{"formula": "W2MoSi6(001) surface", "sg": "No. 21", "case": "13.2 Å film", "xc": "HSE03", "workfunction [eV]": 4.15}
{"formula": "Ti2IrCo", "sg": "No. 123", "case": "neutral cobalt antisite on the titanium site (Co_Ti), 32-atom cell", "xc": "GGA-PBE", "remark": "doubtful: the run may have ended in a false, metastable or unconverged electronic or spin state", "spin polarization near E_F [%]": -3.53, "net magnetic moment of the simulation cell (spin only) [Bohr magnetons]": 2.592, "highest spin moment of any atom [Bohr magnetons]": 1.561}
{"formula": "FeCu(110) surface", "sg": "No. 123", "case": "5.2 Å film", "xc": "GGA-PBE", "net spin moment [μ_B/atom]": 1.47}
{"formula": "PdAsP", "sg": "Cc", "xc": "GGA-PBEsol", "E_f [eV atom⁻¹]": -0.32}
{"formula": "Ti2TaCo3", "sg": "No. 8", "case": "niobium incorporated on the tantalum sublattice (Nb_Ta) (11-fold site), 25% Nb", "xc": "r²SCAN", "density of states within about 0.4 eV of the Fermi energy [states/eV per atom]": 0.892}
{"formula": "InAlO3(010) surface", "sg": "No. 9", "case": "6.1 Å film", "xc": "HSE", "VBM depth below vacuum [eV]": 7.54}
{"formula": "2H-SiC(11-20) surface", "sg": "No. 186", "case": "9.2 Å film, hydrogen-capped", "xc": "HSE06@PBE", "CBM depth below vacuum [eV]": 1.88}
{"formula": "ZrCl3", "sg": "P63/mcm", "case": "Ti substituting for Zr, 1 in 6", "xc": "GGA-PBE", "remark": "doubtful: it includes the strain energy of another functional's geometry", "energy of substitution [eV]": 0.37}
{"formula": "cassiterite (SnO2)", "xc": "GGA-PBEsol", "atomic volume [Å³/atom]": 12.2, "expt.": "volume = 11.91 Å³/atom (diffraction)"}
{"formula": "Li3PSeS3", "sg": "No. 8", "xc": "PBE+D4", "remark": "doubtful", "m_h* (harmonic average over directions) [m0]": 1.265}
{"formula": "ZnSiN2(11-20) surface", "sg": "No. 156", "case": "4.6 Å film", "xc": "r²SCAN", "CBM depth below vacuum [eV]": 4.25}
{"formula": "InGa3Se4", "sg": "Cm", "case": "sheet, 1 layer", "xc": "PBE+D3(BJ)", "remark": "doubtful", "CBM depth below vacuum [eV]": 4.01}